First-principles data

Q: What does GW (G₀W₀@PBE) give for cubic perovskite CaSnO3 (Pm-3m) (at 1.5 GPa)?
A: The calculated lowest direct bandgap is 4.619 eV.

Task: estimate the DFT (r2SCAN) result for HfReS2Se2 (P-6m2) (remark: doubtful: it includes the strain energy of another functional's geometry).
Answer: formation energy per atom -0.7 eV atom⁻¹

Q: What does DFT (LDA) give for MgFeO2 (R-3m) (+3% uniaxial strain along [1-100], other dimensions held)?
A: The calculated E_gap is 0.0 eV.

Task: estimate the hybrid DFT (HSE06) result for YbMg2Sb2 (P-3m1) (remark: 4f levels left out).
Answer: calculated lowest direct bandgap 2.016 eV

Q: What does DFT (PBE) give for YScGa4N6 (Cm) (biaxial ε_∥ = +1.2%, (001) plane)?
A: The effective mass of electrons is 0.41 m0.

Q: What does optB88-vdW give for Hf3Ti2MoN6 (Pm)?
A: The density of states within about 0.4 eV of the Fermi energy is 0.384 states/eV per atom.

Task: estimate the DFT (PBEsol) result for Cr2TiS4 (C2/m) (+1% strain applied along the [001] axis).
Answer: volume 16 Å³/atom

Task: estimate the DFT (PBE) result for BaTiO3 (Amm2) (-1% biaxial strain in the (001) plane).
Answer: volume 13 Å³/atom
When unstrained BaTiO3 (Amm2) is measured, the volume is 12.87 Å³/atom (diffraction).

Q: What does DFT (PBE) give for PtPdGeSi (Pmn21)?
A: The N(E_F) is 0.299 states/eV per atom.

Task: estimate the PBEsol+U result for a sheet of NiO8Cl2 (+0.5% biaxial strain in its plane).
Answer: electron affinity 4.7 eV

Q: What does DFT (PBE) give for In3BP4 (P-43m)?
A: The effective mass of electrons is 0.28 m0.

Task: estimate the DFT (PBE) result for Pb2AlTaO6 (P4/mmm) (pressurized to 8 GPa).
Answer: cell parameter a 3.936 Å, lattice constant c 7.778 Å, calculated density 9.898 g/cm^3, avg. NN distance r_NN 2.075 Å and ⟨d_NN⟩ (Al site, 6-fold coordination) 1.948 Å

Task: estimate the WC result for a sheet of ZnCl2.
Answer: electron affinity 2.7 eV

Q: What does DFT (LDA) give for WMo3C4 (P63/mmc) (biaxial ε_∥ = -2.4%, (0001) plane)?
A: The volume is 10 Å³/atom.

Task: estimate the PBE+D3(BJ) result for ZrTiSe4 (P2/m) (-1% biaxial strain in the (100) plane).
Answer: volume 22 Å³/atom
Measurements on unstrained ZrTiSe4 (P2/m) find a volume of 23.13 Å³/atom (diffraction).

Q: What does DFT (PBE) give for a sheet of VSe2 (on the lattice of NbSe2)?
A: The calculated E_gap is 0.3 eV.

Q: What does PBE+D3(BJ) give for W2S3Se (P3m1)?
A: The volume is 18 Å³/atom.

Task: estimate the DFT (r2SCAN) result for LaScSe3 (P3m1).
Answer: hole effective mass (harmonic mean over directions) 0.509 m0

Q: What does DFT (r2SCAN) give for Ag3CuAl8 (C222) (biaxial ε_∥ = +0.8%, (001) plane)?
A: The volume is 17 Å³/atom.

Task: estimate the DFT (LDA) result for HfZrI4Cl4 (P2).
Answer: G_H 9.57 GPa and VRH Young's modulus 25.06 GPa

Q: What does DFT (PBE) give for layered lithium niobite (biaxial ε_∥ = +2%, (0001) plane)?
A: The effective mass of electrons is 1.56 m0.

Task: estimate the PET-OMAD-S+D3(BJ) (machine-learned potential) result for PbSnSb2 (R3m).
Answer: volume 38 Å³/atom

Q: What does SevenNet-0 (machine-learned potential) give for BaMnSb2 (I4/mmm) (+0.75% uniaxial strain along [110])?
A: The energy relative to the unstrained structure is 0.231 meV/atom and the uniaxial stress σ (positive in tension) is 0.307 GPa.

Q: What does DFT (PBEsol) give for CsLuC2O6 (C2/c) (+2% strain along [100], no Poisson relaxation)?
A: The energy relative to the unstrained structure is 1.271 meV/atom and the uniaxial stress σ (positive in tension) is 1.769 GPa.